crystal	symmetry	case	theory	theoretical band gap [eV]	measured
PbSnSSe	R3m	(11-20) surface, 4.3 Å film	optB88-vdW	1.33	-
CuPt-ordered InGaP2	R3m	(11-20) surface, 4.1 Å film	PBE0@PBE	3.32	bulk Ga0.5In0.5P (CuPt-ordered, R3m): band gap 1.85 eV (298 K, ordered alloy, smallest gap observed)
wurtzite aluminum monophosphide (10-10)	#186	film thickness 10.0 Å	HSE06@PBE	2.63	bulk AlP (F-43m): band gap 2.5 eV (4 K, excitonic edge of the indirect gap)
MgZrRuIn	#99	-	optB88-vdW	0.00	-
SnSb2Te4	#166	freestanding sheet, 2L	HSEsol	0.52	-
Y3Sc3FeP2	#38	-	AM05	0.00	-
Sb4SSeTe4	#6	freestanding sheet, 2L	HSE06@PBE	0.66	-
VMoN2 (10-10)	#194	film thickness 7.3 Å	GGA-PBE	0.00	-